r²SCAN+rVV10 predicts that I substituting for Te in Cd2SeTe (space group P3m1) (1 in 9) has a calculated widest gap near the Fermi level of 0.719 eV and a calculated gap between filled and empty levels of 0.000 eV.

hybrid DFT (HSE06) predicts that Se substituting for N (site 1 of 3) in BaHfWN4 (space group P21/m) (1 in 16) has a calculated widest gap near the Fermi level of 1.200 eV, a calculated gap between filled and empty levels of 1.162 eV, a net spin moment of the cell of 1 μB and a largest spin moment on one atom of 0.459 μB.

DD-r²SCANH gives a neutral Al vacancy (next to 3 As and 1 P) in In2Al3PAs4 (space group R3m) (40-atom cell) (remark: doubtful: the moment doesn't fit the electron count, so bands are partly filled on this k-mesh) a calculated widest gap near the Fermi level of 0.615 eV, a calculated gap between filled and empty levels of 0.000 eV, a net spin moment of the cell of 2 μB and a largest spin moment on one atom of 0.437 μB.

hybrid DFT (HSE06) predicts that a neutral potassium vacancy defect (Vac_K) (site 2 of 2) in potassium cadmium lead oxide (K2CdPbO4) (space group P2/m, monoclinic) (32-atom cell) has a calculated widest gap near the Fermi level of 1.588 eV, a calculated gap between filled and empty levels of 0.000 eV, a net spin moment of the cell of 1 μB and a largest spin moment on one atom of 0.139 μB.

hybrid DFT (HSE06) gives a sulfur dopant on a nitrogen site (S_N) (site 4 of 4) in scandium gallium nitride (Sc6GaN7) (space group C2/m, monoclinic) (1 in 21) a calculated widest gap near the Fermi level of 1.177 eV and a calculated gap between filled and empty levels of 0.000 eV.

r²SCAN+rVV10 predicts that ordered BeCd0.25Zn0.75Te2 (space group P3m1, trigonal) has a calculated widest gap near the Fermi level of 1.668 eV and a calculated gap between filled and empty levels of 1.668 eV.

SCAN+rVV10 gives a neutral Cu vacancy in Na2CuAs (space group Cmcm) (32-atom cell) (remark: doubtful: the moment doesn't fit the electron count, so bands are partly filled on this k-mesh) a calculated widest gap near the Fermi level of 0.282 eV and a calculated gap between filled and empty levels of 0.000 eV.

hybrid DFT (HSE06) gives an indium dopant on a tin site (In_Sn) in orthorhombic SrSnO3 (space group Pnma, orthorhombic) (1 in 8) a calculated widest gap near the Fermi level of 3.598 eV and a calculated gap between filled and empty levels of 0.000 eV. When undoped SrSnO3 (Pnma) is measured, the band gap is 4.1 eV.

hybrid DFT (HSE06) predicts that the neutral hydrogen self-interstitial (H_i) in RaHN (space group I4mm, tetragonal) (24-atom cell) (remark: doubtful) has a calculated widest gap near the Fermi level of 0.810 eV.

hybrid DFT (HSE06) gives potassium iron silver fluoride (KFeAgF6) (space group C2, monoclinic) a calculated widest gap near the Fermi level of 2.959 eV, a calculated gap between filled and empty levels of 2.959 eV and a largest spin moment on one atom of 4.203 μB.

DD-PBE0 gives a platinum dopant on a sulfur site (Pt_S) (site 1 of 3) in titanium sulfide (TiS3) (space group P21/m, monoclinic) (1 in 24) a calculated widest gap near the Fermi level of 0.959 eV and a calculated gap between filled and empty levels of 0.959 eV. In experiments on undoped TiS3 (P21/m), the optical gap is 1.0 eV (rounded literature value).

TASK gives a ruthenium dopant on an indium site (Ru_In) in cadmium indium oxide (CdIn2O4) (space group I41/amd, tetragonal) (1 in 8) (remark: doubtful) a calculated widest gap near the Fermi level of 1.243 eV.

r²SCAN+D3(BJ) predicts that an indium dopant on a germanium site (In_Ge) (3-fold site) in ordered HfGe1.5Si0.5N4 (space group Cm, monoclinic) (1 in 6) has a calculated widest gap near the Fermi level of 1.928 eV and a calculated gap between filled and empty levels of 0.000 eV.

DFT (r2SCAN) predicts that Au substituting for Ti in anatase TiO2 (space group I41/amd) (1 in 10) has a calculated widest gap near the Fermi level of 0.936 eV and a calculated gap between filled and empty levels of 0.708 eV. Experimentally, undoped TiO2 (anatase, I41/amd) has a band gap of 3.3 eV (298 K, stated as direct).

rev-vdW-DF2 gives Sn substituting for Si (site 1 of 4) in Ge5Si7 (space group P-4m2) (1 in 28) a calculated widest gap near the Fermi level of 0.325 eV and a calculated gap between filled and empty levels of 0.325 eV.

DFT (PBEsol) gives F substituting for O (site 4 of 4) in SrCaSn2O6 (space group Pmn21) (1 in 24) (remark: doubtful: the cell isn't fully relaxed) a calculated widest gap near the Fermi level of 2.017 eV and a calculated gap between filled and empty levels of 0.000 eV.

GW (G0W0@HSE06) gives a neutral manganese vacancy defect (Vac_Mn) in Mn2RuC6N6 (space group P-31m, trigonal) (30-atom cell) (remark: doubtful) a calculated widest gap near the Fermi level of 3.183 eV.

hybrid DFT (HSE06) gives europium iodide (EuI2) (space group P21/c, monoclinic) a calculated widest gap near the Fermi level of 3.093 eV, a calculated gap between filled and empty levels of 3.093 eV and a largest spin moment on one atom of 6.739 μB.

DD-RSH-CAM predicts that InGa2P3 (space group R3) has a calculated widest gap near the Fermi level of 1.827 eV and a calculated gap between filled and empty levels of 1.827 eV.

DFT (r2SCAN) predicts that magnesium tantalum sulfide (MgTa2S4) (space group Imm2, orthorhombic) has a calculated widest gap near the Fermi level of 0.287 eV and a calculated gap between filled and empty levels of 0.287 eV.

SCAN0 predicts that neutral antisite tellurium on the selenium sublattice (Te_Se) (site 1 of 3) in Cd4Hg2Se3Te3 (space group P3m1, trigonal) (36-atom cell) has a calculated widest gap near the Fermi level of 1.129 eV and a calculated gap between filled and empty levels of 1.129 eV.

HSE12 gives a sulfur dopant on a nitrogen site (S_N) in SrHN (space group Cmcm, orthorhombic) (1 in 16) a calculated widest gap near the Fermi level of 1.991 eV, a calculated gap between filled and empty levels of 1.991 eV, a net spin moment of the cell of 1 μB and a largest spin moment on one atom of 0.321 μB.

r²SCAN+D3(BJ) gives a neutral oxygen interstitial (O_i) in ordered Sc0.4Ga0.4Al0.2N (space group C2/m, monoclinic) (30-atom cell) a calculated widest gap near the Fermi level of 1.885 eV and a calculated gap between filled and empty levels of 1.885 eV.

M11 predicts that a hafnium dopant on a nickel site (Hf_Ni) in O1-NiO2 (space group P-3m1, trigonal) (1 in 9) has a calculated widest gap near the Fermi level of 7.372 eV and a calculated gap between filled and empty levels of 7.372 eV.